Computed values

Y₅Sn₃N₈ [R3̄m]
functional: HSE06
atomic volume: 14.4 Å3/atom

tetragonal Sr₃Ru₂O₇
functional: PBEsol
atomic volume: 12.8 Å3/atom
experiment: volume 12.96 Å³/atom (diffraction)

InB₃NP₃ [Pm], P = 12 GPa
functional: PBEsol
atomic volume: 11.4 Å3/atom

CoPt2Cu3 [Pmmm]
functional: HSE06
atomic volume: 13.3 Å3/atom